DFT results

Mo₃Sb₇ (Im3̄m, cubic) (at 2 GPa) was studied in PBE, where its volume equals 22 Å³/atom.

Within PET-OMat-S (machine-learned potential), WMoGe₂Si₂ (Cm, monoclinic) (biaxial ε∥ = -2%, (001) plane) is found to have a volume of 14 Å³/atom.

Within PBE, TaSi3C2Ge2 (Cmm2) (at 5 GPa) is found to have a volume of 15 Å³/atom.

Li₂HfMoO₆ (R3, rhombohedral) was studied in PBEsol, where its volume equals 11 Å³/atom.

RhCo₃ (Pmm2, orthorhombic) (uniaxially strained by -1.5% along [001]) was studied in MACE-MPA-0 (machine-learned potential), where its volume equals 12 Å³/atom.

MnFe₂ (P3̄m1, trigonal) (biaxial ε∥ = -2%, (0001) plane) was studied in MEAM (force field), where its volume equals 12 Å³/atom.

zinc-blende ZnS was studied in PBEsol+D3, where its volume equals 19 Å³/atom. Measurements on ZnS (F-43m) find a volume of 20.51 Å³/atom (diffraction).

Al4Se3S (P3m1) was studied in PBEsol+D3, where its volume equals 24 Å³/atom.

Fe₂SbTe (P6̄m2, hexagonal) (uniaxially strained by +0.8% along [0001]) was studied in PET-OMat-S (machine-learned potential), where its volume equals 18 Å³/atom.

C (Fd-3m) was studied in SCAN, where its volume equals 6 Å³/atom. In experiments on C (Fd-3m), the volume is 5.67 Å³/atom (diffraction).

AlNbN2 (R-3m) was studied in LDA, where its volume equals 9 Å³/atom.

ordered ZnSe₀.₅Te₀.₅ (P3m1, trigonal) was studied in PBE+D3, where its volume equals 26 Å³/atom.

rutile NbO₂ (at 6 GPa) was studied in r²SCAN, where its volume equals 12 Å³/atom. When NbO2 (I41/a) at ambient pressure is measured, the volume is 11.72 Å³/atom (diffraction).

RhTe (P6₃mc, hexagonal) was studied in PET-OMAD-S (machine-learned potential), where its volume equals 23 Å³/atom. In experiments on RhTe (P63/mmc), the volume is 19.51 Å³/atom (diffraction).

Within PBE, Ag₄VO₄ (I4̄, tetragonal) is found to have a volume of 16 Å³/atom.

Zr₃NbNi₂ (Fd3̄m, cubic) was studied in PBE, where its volume equals 18 Å³/atom.